We ran r²SCAN on A15 niobium-tin in Pm-3n, no. 223 (at 9 GPa) and found that its cell volume per atom is 17.8 Å³ per atom. Experimentally, Nb3Sn (Pm-3n) at ambient pressure has a volume of 18.33 Å³/atom (diffraction).
When rock-salt tantalum carbide in Fm-3m, no. 225 is calculated with PBEsol, the cell volume per atom is 10.9 Å³ per atom. Measurements on it find a volume of 11.04 Å³/atom (diffraction).